Calculated properties

hexagonal Nb2CSi (space group P63/mmc); PBEsol; formation energy: -0.7 eV per atom
rhombohedral Al3InCd2O8 (space group R-3m), lattice fixed to that of Zn2InAl3O8; r2SCAN; calculated band gap: 3.0 eV
K2Na4BiAs (space group Pmm2); HSE06; elastic Debye temperature: 179.2 K
orthorhombic SnSr2O4 (space group Cmce), external pressure of 5 GPa; SCAN+rVV10; calculated band gap: 4.0 eV [measured: SnSr2O4 (Cmce) at ambient pressure: optical gap 4.6 eV (roughly, at an unstated temperature, by optical absorption)]
orthorhombic AlAuLa (space group Imm2); PET-OMat-S (machine-learned potential); shear modulus (Hill average): 29.42 GPa; Young's modulus (Hill average): 77.05 GPa; highest zone-centre vibration of the computed cell: 271.3 cm⁻¹; Poisson's ratio (Hill average): 0.309; longitudinal speed of sound in a polycrystal: 3.556 km/s; transverse speed of sound in a polycrystal: 1.869 km/s
GeSi3 (space group I-42d), -3% uniaxial strain along [100]; HSE06; lowest optical phonon at the zone centre (negative if imaginary): 120.1 cm⁻¹
trigonal V2Hf3CN4 (space group P3m1); HSE06 (remark: doubtful); volume: 11 Å³ per atom
YTi3 (space group Cmcm); r²SCAN+SOC; formation energy: 0.2 eV per atom
monoclinic VCsS2 (space group C2/c); PBEsol+DMFT; largest lasting moment of a d shell in the paramagnet: 0.775 μB; largest instantaneous moment of a d shell: 1.843 μB; mass enhancement of the quasiparticles: 1.961
monoclinic Sn2CdPbSe4 (space group P2/m); PET-OMAD-S (machine-learned potential); lowest optical phonon at the zone centre (negative if imaginary): 33.36 cm⁻¹
NaTlSeTe (space group I212121); r2SCAN (remark: without LO-TO splitting); highest zone-center phonon frequency: 184 cm⁻¹
monoclinic NbBiBa2O6 (space group C2/m); DD-RSH-CAM; calculated band gap: 3.7 eV [measured: NbBiBa2O6 (double perovskite, R-3): band gap 2.8 eV (film, 300 K, UV-vis-NIR absorption)]